| Formula | Symmetry | Case | lab value | Method | Remark | Result |
|---|---|---|---|---|---|---|
| PtSn2ZrSe8 | P2/m, monoclinic | at a pressure of 2 GPa | - | HSE06+D3 | - | lattice parameter a 5.955 Å; lattice constant b 7.384 Å; lattice parameter c 6.521 Å; density 6.692 g/cc; average distance from each atom to its closest neighbor 2.576 Å; shortest center-to-vertex distance in the Se coordination polyhedron 2.484 Å |
| AgInSe2 (silver indium diselenide) | P42/m, tetragonal | - | AgInSe2 (chalcopyrite, I-42d): density = 5.81 g/cm³ (X-ray) | HSE | - | lattice parameter a 6.679 Å; lattice parameter c 6.886 Å; density 4.115 g/cc; average distance from each atom to its closest neighbor 2.523 Å; shortest center-to-vertex distance in the Ag coordination polyhedron 2.491 Å; maximum first-shell bond length around silver 2.491 Å |
| Ti2Se3Te | P3m1 | - | - | r²SCAN+rVV10 | - | lattice parameter a 3.550 Å; lattice parameter c 13.15 Å; density 5.325 g/cc; average distance from each atom to its closest neighbor 2.607 Å |
| ZnMnF4 | Pnc2, orthorhombic | - | - | HSE | not the ground state | lattice parameter a 5.283 Å; lattice constant b 4.845 Å; lattice parameter c 5.777 Å; density 4.409 g/cc; average distance from each atom to its closest neighbor 2.031 Å |
| Cu7Pd3 | C2/m, monoclinic | -2.4% axial strain in the [001] direction | - | r²SCAN | - | lattice parameter a 13.29 Å; lattice constant b 3.807 Å; lattice parameter c 5.074 Å; density 10.18 g/cc; average distance from each atom to its closest neighbor 2.523 Å; shortest center-to-vertex distance in the Cu coordination polyhedron 2.502 Å |
| PtS (platinum monosulfide) | P42/mmc, tetragonal | ε_biax = +0.75% in the (001) plane | unstrained PtS (P42/mmc): density = 10.04 g/cm³ (300 K); unstrained PtS (tetragonal, B17, P42/mmc): a = 3.469, c = 6.109 Å | r²SCAN | - | lattice parameter a 3.523 Å; lattice parameter c 6.075 Å; density 10.01 g/cc; average distance from each atom to its closest neighbor 2.326 Å; shortest center-to-vertex distance in the S coordination polyhedron 2.326 Å; maximum first-shell bond length around sulfur 2.326 Å |
| CuPt6Cr | Fm-3m, cubic | at a pressure of 2 GPa | - | GGA-PBEsol | - | lattice parameter a 7.674 Å; density 18.90 g/cc; average distance from each atom to its closest neighbor 2.713 Å; shortest center-to-vertex distance in the Cr coordination polyhedron 2.713 Å; maximum first-shell bond length around chromium 2.713 Å; dilatation ΔV/V -0.752 % |
| IrCr5 | P4/mmm, tetragonal | - | - | GGA-PBEsol | - | lattice parameter a 2.816 Å; lattice parameter c 8.833 Å; density 10.72 g/cc; average distance from each atom to its closest neighbor 2.438 Å; shortest center-to-vertex distance in the Cr coordination polyhedron 2.397 Å; maximum first-shell bond length around chromium 2.816 Å |
| Zn4HgS3Se2 | Imm2, orthorhombic | ε_biax = +1.2% in the (100) plane | - | HSE | - | lattice parameter a 3.937 Å; lattice constant b 4.021 Å; lattice parameter c 28.65 Å; density 5.245 g/cc; average distance from each atom to its closest neighbor 2.423 Å; shortest center-to-vertex distance in the Zn coordination polyhedron 2.371 Å |
| NiCo2Fe5 | R3m, rhombohedral | ε_biax = +3.6% in the (0001) plane | - | r²SCAN | - | lattice parameter a 4.158 Å; lattice parameter c 19.39 Å; density 7.822 g/cc; average distance from each atom to its closest neighbor 2.401 Å; shortest center-to-vertex distance in the Ni coordination polyhedron 2.420 Å; maximum first-shell bond length around nickel 2.538 Å |
| Ti2FeS4 | F-43m, cubic | - | Ti2FeS4 (heideite, C2/m): density = 3.95 g/cm³ | GGA-PBEsol | - | lattice parameter a 9.872 Å; density 3.864 g/cc; average distance from each atom to its closest neighbor 2.261 Å; shortest center-to-vertex distance in the S coordination polyhedron 2.189 Å; maximum first-shell bond length around sulfur 2.438 Å |
| layered lithium cobaltate | R-3m, rhombohedral | - | a = 2.815, c = 14.05 Å (hexagonal, ordered rocksalt, 298 K), density = 5.1 g/cm³ (α-NaFeO2 type, theoretical (X-ray) density) | GGA-PBEsol | - | lattice parameter a 2.815 Å; lattice parameter c 13.80 Å; density 5.148 g/cc; average distance from each atom to its closest neighbor 1.951 Å |
| ZrSc4O | C2/c, monoclinic | +1.5% axial strain in the [100] direction | - | r²SCAN | - | lattice parameter a 14.55 Å; lattice constant b 5.675 Å; lattice parameter c 6.061 Å; density 3.952 g/cc; average distance from each atom to its closest neighbor 2.398 Å; shortest center-to-vertex distance in the Sc coordination polyhedron 2.222 Å |
| Sn2Cu2Y | P4/nmm, tetragonal | ε_biax = -1% in the (001) plane | - | r²SCAN | - | lattice parameter a 4.298 Å; lattice parameter c 10.85 Å; density 7.516 g/cc; average distance from each atom to its closest neighbor 2.684 Å; shortest center-to-vertex distance in the Sn coordination polyhedron 2.482 Å; maximum first-shell bond length around tin 2.637 Å |
| Ru2SrSiP | I4mm, tetragonal | - | - | GGA-PBEsol | - | lattice parameter a 4.122 Å; lattice parameter c 10.20 Å; density 6.682 g/cc; average distance from each atom to its closest neighbor 2.513 Å |
| ZnWO4 | P2/c | -1% uniaxial strain along [001] | ZnWO4 (P2/c): a = 4.693, b = 5.721, c = 4.928 Å (diffraction, on the paper's own axes); unstrained ZnWO4 (P2/c): density = 7.87 g/cm³ | HSE | - | lattice parameter a 4.721 Å; lattice constant b 5.769 Å; lattice parameter c 4.881 Å; density 7.827 g/cc; average distance from each atom to its closest neighbor 1.868 Å; shortest center-to-vertex distance in the O coordination polyhedron 1.787 Å |